r2SCAN+D3(BJ)-ATM run on RbCsGeBr₄ (I4mm), -2% biaxial strain parallel to (110) finished: strain energy per atom = 3.268 meV per atom, average in-plane stress (tensile positive) = -0.725 GPa
mBEEF run on Cu₂MgSiS₄ (I4̄2m) finished: CBM effective mass = 0.30 m0
DFT (PBEsol) run on BaMg2Sb2 (P-3m1) finished: atomic volume = 31.7 Å^3/atom [measured: volume 31.92 Å³/atom (diffraction)]
PET-OMat-S (machine-learned potential) run on Ga₂ZnMgSr (I4̄m2) finished: bulk modulus B0 = 41 GPa